Computed values

Formula  Space group  Case  experiment  Functional  Remark  Result
Br1 Ca1 Cl1  P21/m  -  -  GGA-PBEsol  -  max. Γ phonon freq. (computed cell) 236.8 cm^-1
CaCoPtO6  P312  on the lattice of CaIrPtO6  -  optB88-vdW  -  net spin moment 0.33 μB/atom
C1 N1  Pnnm  -  -  HSE06 hybrid DFT  -  mean atomic volume 6.1 Å3/atom
Cu2 S2 Se2 Sn1 Zn1  Fmm2  -  -  r2SCAN+D3(BJ)-ATM  -  mean atomic volume 21.1 Å3/atom
Au1 Cu5 In2  I4/mmm  -  -  HSE06 hybrid DFT  -  average DOS within approximately ±0.2 eV of the Fermi level 0.245 states/eV per atom
ordered CdS0.2Te0.8  R3m  uniaxial [1-100] strain of -0.8%  -  HSE06 hybrid DFT  -  mean atomic volume 33.2 Å3/atom
Ru3 Sc1 Ta2  P4/mmm  -  -  r2SCAN meta-GGA  -  ρab (phonon-limited, 300 K) 46.86 μΩ cm; ρc (phonon-limited, 300 K) 106.1 μΩ cm; dimensionless electron–phonon coupling λel-ph 0.737; electron mean free path λ (300 K) 4.793 nm
Sb3 Si1 V2  P-4m2  -  -  AM05  doubtful: it includes the strain energy of another functional's geometry  heat of formation -0.08 eV/atom
H6 Li3 Na1 Rb2  C2  -  -  r2SCAN meta-GGA  -  mean high-frequency relative permittivity 3.028; long-wavelength refractive index n∞ averaged over polarisation directions 1.740
Al3 Au1 Si2 Zr3  P-62m  -  -  GGA-PBEsol  doubtful  ρab (phonon-limited, 300 K) 169.7 μΩ cm; ρc (phonon-limited, 300 K) 178.4 μΩ cm; dimensionless electron–phonon coupling λel-ph 1.198; electron mean free path λ (300 K) 2.533 nm
Ba3 Cl3 P1  Pm-3m  -  -  DFT-LDA  without LO-TO splitting  highest-frequency Γ mode without LO–TO splitting 170 cm^-1
Bi2 O2 S1  P-3m1  biaxial ε∥ = +2%, (0001) plane  -  r2SCAN meta-GGA  -  mean atomic volume 18.9 Å3/atom
antiperovskite Mg3NSb  -  P = 15 GPa  Mg3NSb (Pm-3m): smallest direct gap = 1.3 eV (film, 295 K, optical absorption onset)  HSE06 hybrid DFT  -  theoretical E_gap 1.52 eV
Cd1 Pb2 Se1 Te2  I-4m2  -  -  PET-OMAD-S (machine-learned potential)  without LO-TO splitting  highest-frequency Γ mode without LO–TO splitting 141 cm^-1
ordered Hf0.5Zr0.5SeTe  P-6m2  -  -  rVV10  -  bulk modulus B 34 GPa
Ba3 Bi2 Fe1 O9  P-3m1  -  -  r2SCAN meta-GGA  doubtful: two programs disagree under PBEsol  wavenumber of the lowest-lying optical phonon at the Brillouin zone centre (negative if imaginary) 73.36 cm^-1